Calculated properties

- Pd (palladium), uniaxially strained by -0.8% along [111]: DFT-PBEsol DOS within ~0.2 eV of E_F 2.185 states/eV per atom, average v_F 2.993 10⁵ m/s, direction-averaged Drude plasma frequency 7.537 eV, ħω_p,ab 7.440 eV, ω_p ∥ c 7.728 eV, bulk resistivity × MFP, directional mean 3.998 10⁻¹⁶ Ω m² [experiment: unstrained Pd (Fm-3m): plasma energy 5.67 eV (from infrared Drude fit, optical), plasma energy 6.5 eV (crystalline, Drude fit), plasma energy 6.5 eV (crystalline, Drude range up to 0.16 eV, damping 0.16 eV, optical)]
- KNa2Au3SbP in R3m, -1.6% biaxial strain in the (0001) plane: DFT-PBEsol lowest zone-center optical phonon frequency (negative if imaginary) 42.54 cm^-1
- GaN (gallium mononitride) in Cmc2_1: DFT-r2SCAN bulk modulus B_0 194 GPa [experiment: GaN (hexagonal, P63mc): bulk modulus 188 GPa]
- BaHfF6 in R-3m: DFT (LDA) mean atomic volume 14.4 Å³/atom
- ZnCd2S2Se in Imm2: DFT-PBEsol formation enthalpy -0.65 eV atom⁻¹
- In4N2PSb in Cm: SevenNet-l3i5 (machine-learned potential) bulk modulus B_0 64 GPa
- Zr2As in I4/mmm, pressurized to 4 GPa: DFT (LDA) mean atomic volume 18.2 Å³/atom
- AlGeSb in R-3m, constrained to the GaGeSb lattice: DFT (LDA) DOS within ~0.2 eV of E_F 0.112 states/eV per atom
- NiSn2 in Pnnm: DFT-r2SCAN lowest zone-center optical phonon frequency (negative if imaginary) 60.80 cm^-1
- Zn6S2SeTe3 in P3m1: DFT-r2SCAN (remark: without LO-TO splitting) highest-frequency Γ mode without LO–TO splitting 325 cm^-1
- PtPbF6 in R-3: N12 calculated band gap E_g 2.17 eV
- Hg7Cu in Fmmm: r2SCAN+D3(BJ)-ATM calculated band gap E_g 0.00 eV
- InN (indium mononitride), uniaxially strained by +1.5% along [1-100]: PET-OMat-S (machine-learned potential) strain energy 1.673 meV/atom, σ_uniaxial (tensile > 0) 2.231 GPa
- GaAl2Sb3 in I-4m2, pressurized to 1 GPa: GW (G₀W₀@r2SCAN) calculated minimum direct energy gap 1.554 eV
- Mg4Mn4Si3Ge in I4mm, +1.5% uniaxial strain along [110]: DFT-HSE06 (remark: not the ground state; doubtful) strain energy 1.261 meV/atom, σ_uniaxial (tensile > 0) 1.454 GPa
- FeIr7 in Fm-3m: MS0 (remark: not the ground state) magnetic moment per atom 0.50 μB per atom
- Na2PtSe2 in Cmc2_1, uniaxially strained by -1.2% along [010]: GW (G₀W₀@r2SCAN) calculated band gap E_g 2.06 eV
- PdNiO2 in R-3m: DFT-r2SCAN DOS within ~0.2 eV of E_F 0.583 states/eV per atom, average v_F 3.098 10⁵ m/s
- C5Ge3Si2 in R3m: AM05 DOS within ~0.2 eV of E_F 0.170 states/eV per atom
- Cd2Sn3O8 in C2/m, at 1.5 GPa: DFT-r2SCAN largest Cd–ligand distance in the first coordination shell 2.380 Å, relative change in volume ΔV/V_0 -1.355 %
- In2BPSb2 in I-4m2: PET-OMAD-S (machine-learned potential) elastic constant C44 37.02 GPa, ν_VRH 0.311, empirically predicted hardness H_V 4.067 GPa, v_L (polycrystal) 4.182 km/s, isotropic aggregate V_S 2.191 km/s, Debye temperature (elastic) 248.2 K
- MoP in P-6m2, -2% biaxial strain in the (11-20) plane: DFT-PBEsol calculated band gap E_g 0.00 eV [experiment: unstrained MoP (P-6m2): band gap 0 eV (a metal, no gap)]
- Sn2TaNbO7 in Cm: DFT-r2SCAN static relative permittivity 34.7
- WAlB4 in P6/mmm: MACE-MPA-0 (machine-learned potential) mean atomic volume 8.8 Å³/atom